Calculated properties

Experimentally, Ga2O3 (R-3c) has a band gap of 5.1 eV (α, corundum). When α-Ga$_2$O$_3$ is calculated with DFT (PBEsol), the calculated largest energy gap near the Fermi level is 2.300 eV and the calculated electronic gap between occupied and empty levels is 2.300 eV.
When ordered Ga$_{0.375}$Al$_{0.625}$As (space group P3m1) is calculated with DFT (PBE), the calculated largest energy gap near the Fermi level is 0.860 eV and the calculated electronic gap between occupied and empty levels is 0.860 eV.
As measured, undoped CsI3 (Pnma) has a band gap of 1.79 eV (single crystal). When the point defect $\mathrm{S_{I}}$ (4-fold site) in cesium iodide (CsI$_3$) (space group Pnma) (1 out of 24) is calculated with HSE06@PBE, the calculated largest energy gap near the Fermi level is 1.298 eV, the calculated electronic gap between occupied and empty levels is 0.936 eV, the total spin magnetic moment of the cell is 1 μ_B and the largest local magnetic moment (spin contribution) is 0.185 μ_B.
We ran r2SCAN meta-GGA on indium gallium aluminum antimonide (In$_2$GaAlSb$_4$) (space group P-4m2) and found that its calculated largest energy gap near the Fermi level is 0.214 eV and its calculated electronic gap between occupied and empty levels is 0.214 eV.
We ran HSE06@PBE on a neutral Se vacancy in antifluorite K2Se (space group Fm-3m) (24-atom cell) and found that its calculated largest energy gap near the Fermi level is 2.180 eV and its calculated electronic gap between occupied and empty levels is 0.958 eV.
We ran HSE06@PBE on a neutral Si-on-Ge antisite in Sn2GeSiO8 (space group Cmm2) (48-atom cell) and found that its calculated largest energy gap near the Fermi level is 3.350 eV and its calculated electronic gap between occupied and empty levels is 3.350 eV.
When a neutral vacancy on the bismuth sublattice (V_{Bi}) in potassium hexafluorobismuthate(V) (KBiF6) (space group Ia-3, No. 206) (calculated in a cell of 32 atoms) is calculated with DFT (PBE), the calculated largest energy gap near the Fermi level is 0.871 eV and the calculated electronic gap between occupied and empty levels is 0.000 eV.
Measurements on TiO2 (anatase, I41/amd) find a band gap of 3.2 eV (bulk). When TiO2 (space group Fd-3m) is calculated with DFT (PBEsol), the calculated largest energy gap near the Fermi level is 3.285 eV and the calculated electronic gap between occupied and empty levels is 3.285 eV.
When ordered Ge$_{0.5}$Si$_{2.5}$N$_4$ (space group I-4) is calculated with HSE06@PBE, the calculated largest energy gap near the Fermi level is 5.158 eV and the calculated electronic gap between occupied and empty levels is 5.158 eV.
When the point defect $\mathrm{Cd_{Li}}$ in As1 Ga1 I1 Li1 (space group R3m) (x_Cd = 25%) is calculated with MS2, the calculated largest energy gap near the Fermi level is 0.622 eV and the calculated electronic gap between occupied and empty levels is 0.000 eV.
We ran DFT (PBE) on the point defect $\mathrm{Ge_{Ga}}$ in CuPt-ordered Ga$_{0.5}$Al$_{0.5}$As (1 out of 7) and found that its calculated largest energy gap near the Fermi level is 0.625 eV and its calculated electronic gap between occupied and empty levels is 0.000 eV.
When a neutral Cd vacancy (site 2 of 3) in Cd3HgS4 (space group P3m1) (32-atom cell) is calculated with DFT (PBEsol) (remark: doubtful: the moment doesn't fit the electron count, so bands are partly filled on this k-mesh), the calculated largest energy gap near the Fermi level is 0.639 eV and the calculated electronic gap between occupied and empty levels is 0.000 eV.
When a neutral Hg vacancy (site 2 of 3) in Cd3Hg3S2Se4 (space group P3m1) (36-atom cell) is calculated with HSE03, the calculated largest energy gap near the Fermi level is 0.543 eV, the calculated electronic gap between occupied and empty levels is 0.000 eV and the largest local magnetic moment (spin contribution) is 0.000 μ_B.
We ran HSE06+D3(BJ)-ATM on silver zinc tin sulfide (Ag$_2$ZnSnS$_4$) (space group Pmn2$_1$) and found that its calculated largest energy gap near the Fermi level is 1.489 eV and its calculated electronic gap between occupied and empty levels is 1.489 eV.
In the lab, Ga0.5Al1.5O3 (alloy, R-3c) shows a band gap of 7.88 eV (film, XPS energy-loss onset). We ran DFT-LDA on the point defect $\mathrm{Zn_{Al}}$ (site 3 of 3) in ordered Ga$_{0.5}$Al$_{1.5}$O$_3$ (space group R3) (1 out of 12) and found that its calculated largest energy gap near the Fermi level is 4.580 eV and its calculated electronic gap between occupied and empty levels is 0.000 eV.
Experimentally, unstrained ZnS (sphalerite, F-43m) has a band gap of 3.54 eV (298 K). When zinc sulfide (ZnS) (space group Imm2) (at a (110) biaxial strain of +0.75%) is calculated with PBE0@PBE, the calculated largest energy gap near the Fermi level is 4.041 eV and the calculated electronic gap between occupied and empty levels is 4.041 eV.
When C2 Pb1 Si1 (space group R3m) (at a (0001) biaxial strain of -1%, indices referred to the ordered structure's axes) is calculated with PW91, the calculated largest energy gap near the Fermi level is 0.483 eV and the calculated electronic gap between occupied and empty levels is 0.483 eV.
When a neutral O vacancy (next to 1 Mg and 2 Si) in MgZnSi2O6 (space group R3) (40-atom cell) is calculated with HSE06@PBE, the calculated largest energy gap near the Fermi level is 4.062 eV and the calculated electronic gap between occupied and empty levels is 4.062 eV.
We ran HSE03 on the point defect $\mathrm{As_{S}}$ in a sheet of Ge1 S1 (1 out of 16) and found that its calculated largest energy gap near the Fermi level is 1.196 eV, its calculated electronic gap between occupied and empty levels is 0.000 eV and its largest local magnetic moment (spin contribution) is 0.131 μ_B.
We ran HSE06@PBE on a neutral Sb-on-Bi antisite in Rb2Mg2SbBi (space group P4mm) (24-atom cell) and found that its calculated largest energy gap near the Fermi level is 1.401 eV and its calculated electronic gap between occupied and empty levels is 1.401 eV.
When Mo1 Se2 Te2 W1 (space group P-6m2) (at a (0001) biaxial strain of +1.2%) is calculated with r2SCANh, the calculated largest energy gap near the Fermi level is 1.155 eV and the calculated electronic gap between occupied and empty levels is 1.155 eV.
When the point defect $\mathrm{V_{S}}^{×}$ (site 2 of 3) in Cd2 S3 Te2 Zn3 (space group R3m) (calculated in a cell of 30 atoms) is calculated with r2SCAN+D3(BJ)-ATM, the calculated largest energy gap near the Fermi level is 0.854 eV and the calculated electronic gap between occupied and empty levels is 0.854 eV.
We ran RPBE+D3 on the point defect $\mathrm{V_{S}}^{×}$ (site 2 of 3) in a sheet of ordered As$_2$S$_{1.5}$Se$_{1.5}$ (calculated in a cell of 30 atoms) and found that its calculated largest energy gap near the Fermi level is 0.705 eV and its calculated electronic gap between occupied and empty levels is 0.705 eV.
When the point defect $\mathrm{V_{C}}^{×}$ (4-fold site) in gallium carbide (Ga$_4$C$_3$) (space group R-3m) (calculated in a cell of 28 atoms) is calculated with HSE06@PBE (remark: doubtful: the step to a band edge, which was taken from another method's bands, may not hold here), the calculated largest energy gap near the Fermi level is 0.368 eV and the calculated electronic gap between occupied and empty levels is 0.165 eV.